First-principles data

crystal & symmetry & system & functional & remark & result & experiment \\
\hline
intermetallic NbPd$_{2}$Al & P4/mmm & - & DFT (PBEsol) & - & lowest zone-centre optic mode frequency (negative when imaginary) 116.8 cm-1 & - \\
Pb3In2Zn2P4 & P-3m1 & on the lattice of Pb3Ag2Zn2P4 & hybrid DFT (HSE06) & - & density of states within about 0.4 eV of the Fermi energy 0.174 states/eV per atom & - \\
zirconium cobalt arsenide (ZrCoAs) & P4/nmm & - & DFT (PBEsol) & - & lowest zone-centre optic mode frequency (negative when imaginary) -62.68 cm-1 & - \\
intermetallic Nb$_{5}$W$_{4}$ & I4/mmm & -0.5% (001) biaxial strain & MACE-MPA-0 (machine-learned potential) & - & atomic volume 17.1 Å^3/atom & - \\
AgFe2SbTe4 & Aem2 & +1.2% biaxial strain in the (001) plane & DFT (PBEsol) & - & maximum first-shell Fe–neighbour separation r$_{max}$ 2.550 Å; lattice strain perpendicular to the (001) planes -1.820 % & - \\
barium iridium oxide (Ba$_{2}$IrO$_{6}$) & Fm$\bar{3}$m & +1.5% (110) biaxial strain & r²SCAN+SOC & - & computed energy gap 0.00 eV & - \\
HgS & R3m & - & DFT (PBEsol) & - & atomic volume 25.4 Å^3/atom & HgS (F-43m): volume = 25.05 Å³/atom (diffraction) \\
strontium lanthanum vanadium oxide (SrLaVO$_{4}$) & Cmcm & - & hybrid DFT (HSE06) & - & net magnetization 0.29 μB/atom & - \\
beryllium sulfide (BeS) & P$\bar{3}$m1 & - & rev-vdW-DF2 & - & electron effective mass 0.53 m₀ & - \\
C$_{8}$H$_{4}$N$_{2}$S$_{2}$ & P2$_{1}$/c & external pressure of 4 GPa & r²SCAN+rVV10 & doubtful & electron effective mass 3.53 m₀ & - \\
cubic La1 Li2 O6 Ru1 & Fm$\bar{3}$m, No. 225 & - & BEEF-vdW & - & density of states within about 0.2 eV of the Fermi energy 0.450 states/eV per atom & - \\
intermetallic Mo$_{6}$Co & R$\bar{3}$m & external pressure of 1.5 GPa & hybrid DFT (HSE06) & - & computed energy gap 0.00 eV & - \\
C$_{17}$H$_{22}$B$_{10}$ & P$\bar{1}$ & external pressure of 6 GPa & rVV10 & doubtful: the cell isn't fully relaxed & atomic volume 7.3 Å^3/atom & C17H22B10 (P-1) at ambient pressure: volume = 9.63 Å³/atom (293 K, diffraction) \\
intermetallic Cu$_{7}$Ag & Fm$\bar{3}$m & - & DFT (r2SCAN) & - & bulk modulus 152 GPa & - \\
calcium platinum arsenide (CaPt$_{2}$As) & I$\bar{4}$2d & - & DFT (r2SCAN) & - & formation enthalpy -0.65 eV/atom & - \\
intermetallic ErZrCo$_{2}$ & Fm$\bar{3}$m & (110) plane strained biaxially by +3%, remaining dimensions unchanged & DFT (PBEsol) & doubtful & net magnetization 0.96 μB/atom & - \\
barium titanium ruthenium oxide (Ba$_{4}$TiRu$_{3}$O$_{12}$) & R$\bar{3}$m & - & MACE-MPA-0 (machine-learned potential) & - & elastic constant C$_{44}$ 29.45 GPa; Poisson's ratio (Hill) 0.322; isotropic aggregate V$_{P}$ 5.059 km s⁻¹; v$_{t}$ (polycrystal) 2.594 km s⁻¹; Debye temperature from elastic constants 358.3 K & - \\
Li$_{2}$TlAsS$_{4}$ & I$\bar{4}$2m & (100) plane strained biaxially by +1.5%, remaining dimensions unchanged & DD-r²SCANH & - & computed E$_{g}$^dir 3.051 eV; median photon energy of the optical transitions 7.206 eV & - \\
SrCl2 & P63/mmc & - & vdW-DF3-opt2 & - & formation enthalpy -2.61 eV/atom & SrCl2 (cubic, Fm-3m): formation enthalpy = -828.9 kJ/mol (298 K) \\
TaSe2 & R-3m & +0.8% uniaxial strain along [1-100] & DFT (LDA) & - & density of states within about 0.2 eV of the Fermi energy 0.577 states/eV per atom; mean carrier speed at the Fermi energy 4.694 10⁵ m/s & - \\
phenanthrene (C$_{14}$H$_{10}$) & - & - & r²SCANh & - & computed energy gap 3.56 eV & - \\
titanium vanadium nitride (TiVN$_{2}$) & C2/m & +1.5% uniaxial strain parallel to [001] & DFT (PBEsol) & - & atomic volume 9.0 Å^3/atom & - \\
GeSnPAs & I2$_{1}$2$_{1}$2$_{1}$ & - & DFT (LDA) & - & density of states within about 0.2 eV of the Fermi energy 0.310 states/eV per atom & - \\
HfZr$_{3}$Si$_{2}$Ge$_{2}$ & Pm & - & PET-MAD-S 1.6 (machine-learned potential) & - & bulk modulus 122 GPa & - \\
intermetallic TaCo$_{2}$ & Fd$\bar{3}$m & (001) plane strained biaxially by +1.5%, remaining dimensions unchanged & HISS & - & computed energy gap 0.00 eV & - \\
MgTiO3 & P4mm & on the lattice of MgHfO3 & PBE0 & - & computed energy gap 4.79 eV & unstrained MgTiO3 (R-3): band gap = 3.7 eV (298 K) \\
hafnium zirconium oxide (HfZrO$_{4}$) & Cmmm & - & DFT (PBEsol) & - & atomic volume 12.5 Å^3/atom & - \\
CuSO$_{4}$ & C2/c & - & PBEsol+SOC & - & net magnetization 0.17 μB/atom & - \\
C$_{16}$H$_{22}$O$_{8}$ & P$\bar{1}$ & - & DFT (LDA) & doubtful & hole effective mass m$_{h}$* harmonically averaged over directions 2.533 m₀ & - \\
intermetallic TiVRh & P2/c & external pressure of 10 GPa & DFT (r2SCAN) & - & density of states within about 0.4 eV of the Fermi energy 0.924 states/eV per atom & - \\
SrTaBiO6 & P312 & - & DFT (PBEsol) & - & lowest zone-centre optic mode frequency (negative when imaginary) 54.86 cm-1 & - \\
B8 BaO & - & fixed RaO cell & MS0 & - & hole effective mass m$_{h}$* harmonically averaged over directions 0.937 m₀; median photon energy of the optical transitions 7.556 eV & - \\